Simulation summary

B1 ZnSe / r2SCAN+rVV10 / shear modulus μ 43 GPa / Young's modulus (Y) 111 GPa; vs observed: ZnSe (F-43m): shear modulus 29.1 GPa; ZnSe (cubic, F-43m): Young's modulus 67.2 GPa